Simulation summary

Crystal	Symmetry	experiment	Method	Remark	Result
rhombohedral CaSm3H6	R-3m	-	DFT-PBE	4f moments left out	magnetic moment 0.0 μB per atom
orthorhombic FeO	Ama2	FeO (Fm-3m): ordered moment 4.03 μB (for Fe, for the composition Fe₀.₉₉O, at 8 K, by neutron diffraction, on a powder)	r2SCAN+U	-	maximum magnetic moment on an individual atom 3.31 μ_B; μ_0M_s 0.00 T; magnetic energy difference ΔE = E_other − EFM (lowest-energy other order) -71.1 meV per magnetic atom
ZrSnCl6	P-31c	-	G0W0 with the Bethe-Salpeter equation (from r2SCAN)	-	calculated optical bandgap at the G0W0/BSE level 3.62 eV; lowest direct excitonic transition energy from G₀W₀ and the Bethe–Salpeter equation 3.65 eV; calculated Eb of the optical-gap exciton 1.10 eV
tetragonal Na7LiTe	P4/nmm	-	DFT-PBE	-	cell volume per atom 34 Å^3/atom
Cr3F8	P-1	-	r2SCAN+U	the magnetic order is undecided	maximum magnetic moment on an individual atom 3.05 μ_B; μ_0M_s 0.00 T; magnetic energy difference ΔE = E_other − EFM (lowest-energy other order) -6.3 meV per magnetic atom
rhombohedral Li2Ga7	R3m	-	DFT-r2SCAN	-	magnetic moment 0.0 μB per atom
tetragonal Na2La2V3O10	I4/mmm	-	r2SCAN+U	-	magnetic moment 0.0 μB per atom
monoclinic RbBi2F7	C2/m	-	DFT-r2SCAN	-	heat of formation -2.7 eV/atom
rhombohedral TiNb3O6	R-3	-	DFT-r2SCAN	-	centroid of the occupied O p-projected density of states -5.23 eV
NbV2O6	P42/mnm	-	DFT-r2SCAN	-	total DOS at the Fermi energy 0.302 per eV per atom
trigonal Ti2Al3B4	P3m1	-	DFT-r2SCAN	-	magnetic moment 0.0 μB per atom
rhombohedral LiBO2	R32	LiBO2 (P21/c): formation enthalpy -1032.2 kJ/mol, or -2.6745 eV/atom (298.15 K)	DFT-r2SCAN	-	heat of formation -2.5 eV/atom
monoclinic Sr2CuPdO4	P21/m	-	DFT-r2SCAN	-	cell volume per atom 15 Å^3/atom
HoAgSe2	R-3m	-	DFT-r2SCAN	-	heat of formation -1.3 eV/atom
tetragonal Pr4Co3O10	I4/mmm	-	r2SCAN+U	-	heat of formation -2.6 eV/atom
triclinic Li5Mn3O8	P1	-	r2SCAN+U	-	cell volume per atom 8 Å^3/atom